- cubic SrSi2: PET-OMat-S (machine-learned potential) bulk modulus 59 GPa; vs experiment: bulk modulus = 50.3 GPa (SrSi2 type)
- Li2VNbO6 in R3: PET-OMAD-S (machine-learned potential) bulk modulus 107 GPa
- TaNb3S8 in Cmmm: MACE-MPA-0 (machine-learned potential) bulk modulus 96 GPa
- AuInSn2 in P-3m1: PET-MAD-S 1.6 (machine-learned potential) bulk modulus 45 GPa
- In5ScN6 in P31m: GFN1-xTB (tight binding) bulk modulus 80 GPa
- SnGeS2 in Pmn21: rVV10 bulk modulus 31 GPa
- TiCo2Al in P4/mmm: SevenNet-l3i5 (machine-learned potential) bulk modulus 192 GPa
- Al3As2Sb in I-4m2: PBEsol bulk modulus 65 GPa
- MoSb in Pm-3m: vdW-DF-cx bulk modulus 176 GPa
- ZnHgS2 in P-4m2: PBE bulk modulus 59 GPa
- cubic GaSb: PET-OMat-S (machine-learned potential) bulk modulus 46 GPa; vs experiment: bulk modulus = 56.3 GPa (zincblende)
- MoCu5 in Cm: PET-OMat-S (machine-learned potential) bulk modulus 152 GPa
- wurtzite InSb: PBEsol bulk modulus 43 GPa; vs experiment: InSb (F-43m): bulk modulus = 46.6 GPa (300 K, from measured elastic constants)
- BeCd2S2Se in P3m1: PBE bulk modulus 55 GPa
- rocksalt HfC, under 3 GPa pressure: PET-OMAD-S (machine-learned potential) bulk modulus 242 GPa; vs experiment: HfC (Fm-3m) at ambient pressure: bulk modulus = 241 GPa (298 K)
- Ta2HfSi6 in C222: PET-OMat-S (machine-learned potential) bulk modulus 167 GPa
- Hg8S4Te3Se in P3m1: PET-OMat-S (machine-learned potential) bulk modulus 40 GPa
- beta-Mg3As2 in P-3m1: BLYP+D3(BJ) bulk modulus 64 GPa
- Hg6S5Se in P-4m2: Stillinger-Weber (force field) bulk modulus 65 GPa
- In4As3Sb in Amm2: PET-MAD-S 1.6+D3(BJ) (machine-learned potential) bulk modulus 53 GPa
- LiPdSn2 in Fm-3m: PBEsol bulk modulus 82 GPa
- rocksalt LaSe in Fm-3m: PBEsol bulk modulus 78 GPa; vs experiment: bulk modulus = 74 GPa
- marcasite-type FeSe2 in Pnnm: PET-OMAD-S (machine-learned potential) bulk modulus 127 GPa; vs experiment: bulk modulus = 114.1 GPa (marcasite-type orthorhombic, single crystal, 300 K, single-crystal X-ray microdiffraction in diamond anvil cell)
- LaPtAl3 in I4mm: PET-MAD-S 1.6 (machine-learned potential) bulk modulus 80 GPa
- Mg2ZrO4 in Imma: rigid-ion Morse (force field) bulk modulus 145 GPa
- TaNb5AsP5 in Cm: PET-MAD-S 1.6 (machine-learned potential) bulk modulus 168 GPa
- TaNb3Sb4 in C2: MACE-MPA-0 (machine-learned potential) bulk modulus 148 GPa
- Mg4CdZnO6 in P-3m1: SevenNet-0 (machine-learned potential) bulk modulus 151 GPa
- Ni2CoInSb in P3m1: MACE-MPA-0 (machine-learned potential) bulk modulus 118 GPa
- B1 GaAs: GFN1-xTB (tight binding) bulk modulus 68 GPa; vs experiment: GaAs (phase not stated): bulk modulus = 76.9 GPa (77 K)
- CaGaAl2As in P3m1: PET-OMAD-S (machine-learned potential) bulk modulus 54 GPa
- HfTi2N3 in P-3m1: PET-OMat-S (machine-learned potential) bulk modulus 253 GPa